Computed values

At the r2SCAN+U level, BaNi3V2O8(OH)2 (space group R-3m) shows a theoretical direct band gap of 2.67 eV.

According to hybrid DFT (HSE06), tetragonal Ga3Ir (space group P42/mnm) has a theoretical direct band gap of 0.33 eV.

At the hybrid DFT (HSE06) level, tetragonal Ga2BeSe4 (space group I-4) shows a theoretical direct band gap of 2.70 eV.

At the hybrid DFT (HSE06) level, orthorhombic Pt2CoNiO6 (space group Cmmm) shows a theoretical direct band gap of 2.70 eV and a theoretical density of 9.58 g/cm³.

According to DFT (r2SCAN), cubic VCa2O4 (space group Fd-3m) has a theoretical direct band gap of 0.53 eV.

According to DFT (r2SCAN), tetragonal BiMnSrF (space group P4/nmm) has a theoretical direct band gap of 1.05 eV.

At the hybrid DFT (HSE06) level, orthorhombic CsClF4 (space group Immm) shows a theoretical direct band gap of 5.47 eV.

At the DFT (r2SCAN) level, rhombohedral CdBaS2 (space group R-3m) shows a theoretical direct band gap of 2.45 eV.

At the hybrid DFT (HSE06) level, orthorhombic NbBr2Cl2 (space group Immm) shows a theoretical direct band gap of 2.05 eV.

At the DFT-PBE level, orthorhombic CrSrHO2 (space group Pmma) shows a theoretical direct band gap of 0.59 eV.

According to hybrid DFT (HSE06), tetragonal HgCsCl3 (space group P4/mmm) has a theoretical direct band gap of 3.86 eV.

According to hybrid DFT (HSE06), rhombohedral TmTlTe2 (space group R-3m) (remark: 4f levels left out) has a theoretical direct band gap of 2.10 eV.

According to r2SCAN+U, tetragonal MnCoK2F6 (space group P4/mmm) has a theoretical direct band gap of 3.20 eV.

According to hybrid DFT (HSE06), orthorhombic PtTl2Se2 (space group Pbam) has a theoretical direct band gap of 1.22 eV.

At the DFT (r2SCAN) level, rutile germanium oxide shows a theoretical direct band gap of 2.51 eV. Measurements on GeO2 (P42/mnm) find a band gap of 4.6 eV (rutile, single crystal, spectroscopic ellipsometry).

At the hybrid DFT (HSE06) level, tetragonal TiFe2Mg4O8 (space group I4/mmm) shows a theoretical direct band gap of 2.46 eV and a theoretical density of 4.17 g/cm³.

According to hybrid DFT (HSE06), tetragonal Ca2BrClF2 (space group P4mm) has a theoretical direct band gap of 6.76 eV.

At the hybrid DFT (HSE06) level, BaHfN2 (space group P4/nmm) shows a theoretical direct band gap of 2.36 eV, a theoretical density of 7.99 g/cm³ and a decomposition energy ΔE_d (compound minus competing phases) of -126 meV/atom. As measured, it has a smallest direct gap of 2.18 eV (298 K, diffuse reflectance).

According to r2SCAN+U+rVV10, monoclinic MnCuO2 (space group C2/m) has a theoretical direct band gap of 1.12 eV.

At the hybrid DFT (HSE06) level, rock-salt thulium mononitride (remark: 4f levels left out) shows a theoretical direct band gap of 1.52 eV.

At the hybrid DFT (HSE06) level, Cs2ZrAs2 (space group Ibam) shows a theoretical direct band gap of 1.16 eV.

According to hybrid DFT (HSE06), tetragonal ReAuO4 (space group I41/a) has a theoretical direct band gap of 2.51 eV.

According to hybrid DFT (HSE06), hexagonal lithium iodide has a theoretical direct band gap of 5.47 eV. Experiment gives LiI (P63mc) an optical gap of 6.12 eV (film, exciton spectrum).

According to hybrid DFT (HSE06), tetragonal bismuth cobaltate (space group P4mm) has a theoretical direct band gap of 3.32 eV.

According to r2SCANh, cubic VUF6 (space group Fm-3m) has a theoretical direct band gap of 1.47 eV and a theoretical density of 4.38 g/cm³.

According to DFT-PBE, cubic NiScLiSi (space group F-43m) has a theoretical direct band gap of 1.04 eV.

At the hybrid DFT (HSE06) level, monoclinic barium tellurite (space group P21/m) shows a theoretical direct band gap of 3.89 eV. As measured, it has a smallest direct gap of 3.8 eV (powder, diffuse reflectance).

At the r2SCAN+rVV10 level, Rb2LiSb (space group Fm-3m) (no spin) shows a theoretical direct band gap of 0.69 eV.

At the hybrid DFT (HSE06) level, orthorhombic Be4KAsSe3 (space group Amm2) shows a theoretical direct band gap of 3.09 eV.

According to hybrid DFT (HSE06), monoclinic Pd2CsBr5 (space group C2/c) has a theoretical direct band gap of 1.78 eV.

According to HSE06+D3, trigonal platinum(IV) oxide (space group P-31m) has a theoretical direct band gap of 1.96 eV, a theoretical density of 12.23 g/cm³ and a decomposition energy ΔE_d (compound minus competing phases) of 107 meV/atom. When PtO2 (P-3m1) is measured, the density is 10.2 g/cm³.

According to DFT-PBE, Y2CrVO6 (space group P21/c) has a theoretical direct band gap of 0.18 eV.